PBEsol+DMFT gives the point defect Sc_{Mo} (site 1 of 2) in TiMo2VS8 (space group P3m1, No. 156) (1 in 6) a largest lasting moment of a d shell in the paramagnet of 0.520 μB and a largest instantaneous moment of a d shell of 1.826 μB.

r2SCAN+D3(BJ) predicts that the (110) face of La4Ir2Rh (space group C2/m, No. 12) (12.2 Å film) has a surface energy of 1.23 J/m2.

TPSSh gives Sn substituting for Zr in ZrGe2N4 (space group Cc) (1 in 4) a calculated widest gap near the Fermi level of 2.108 eV and a calculated gap between filled and empty levels of 2.108 eV.

r2SCAN+SOC gives the (10-11) surface of WRh3 (space group P63/mmc) (12.7 Å film) a work function of 4.63 eV.

hybrid DFT (HSE06) predicts that the (100) surface of ZrTiSn (space group I4/mmm) (5.9 Å film) (remark: doubtful: it includes the strain energy of another functional's geometry) has a surface energy of 1.90 J/m2.

hybrid DFT (HSE06) predicts that Si substituting for Bi in YBiO3 (space group R3c) (1 in 6) has a calculated widest gap near the Fermi level of 2.618 eV, a calculated gap between filled and empty levels of 2.618 eV, a net spin moment of the cell of 1 μB and a largest spin moment on one atom of 0.290 μB. In experiments on YBiO3 (defective fluorite-type cubic, Fm-3m), the smallest direct gap is 3.6 eV (film, spectroscopic ellipsometry and optical transmission).

hybrid DFT (HSE06) predicts that the point defect H_{i}^{0} in Ti4MoSi3 (space group Cmmm, No. 65) (32-atom cell) has a density of states within about 0.4 eV of the Fermi level of 0.516 states/eV per atom.

hybrid DFT (HSE06) predicts that a (11-20) film of Mg2LaZn2Sn2 (about 9 Å thick (on the ordered crystal's own axes), with Li for the outermost Mg) has a calculated band gap of 0.00 eV.

DFT-PBEsol gives Sc8C2N3 (space group C2/m, No. 12) a lowest optical phonon at the zone centre (negative if imaginary) of 192.0 cm⁻¹.

SG4 predicts that the (001) face of Sr2SnS3 (space group C2/c, No. 15) (7.9 Å film) has an electron affinity of 1.47 eV.

HISS+SOC predicts that a film, in (010) orientation, of Li2TlCl3 (about 8 Å thick (on the ordered crystal's own axes), with Cs for the outermost Tl) has an ionization potential of 6.79 eV.

optPBE-vdW predicts that the point defect Ge_{V}^{0} in V6WGe (space group Pm-3, No. 200) (32-atom cell) has a density of states within about 0.4 eV of the Fermi level of 0.969 states/eV per atom.

HISS gives the (100) face of SrIrNiSb2 (space group P4/nmm, No. 129) (11.4 Å film) a density of states within about 0.2 eV of the Fermi level of 0.480 states/eV per atom.

hybrid DFT (HSE06) gives the point defect Fe_{V} in B2 VRu (space group Pm-3m, No. 221) (25% Fe) a density of states within about 0.4 eV of the Fermi level of 0.392 states/eV per atom, a spin polarisation near the Fermi level of 59.08 %, a net spin moment of the cell of 6.857 μB and a largest spin moment on one atom of 3.746 μB.

rVV10 predicts that a 2D sheet of Sn4TeS7 (space group P3m1, No. 156) (1 layer) (remark: doubtful) has an electron affinity of 5.70 eV.

hybrid DFT (HSE06) gives CsRbAu2O2 (space group Immm, No. 71) a density of 6.795 g/cm³, a mean distance to the nearest neighbour of 2.340 Å, a lattice constant a of 6.091 Å, a lattice constant b of 10.03 Å, a lattice constant c of 10.31 Å and a mean distance from Rb to its 4 nearest neighbours of 2.984 Å.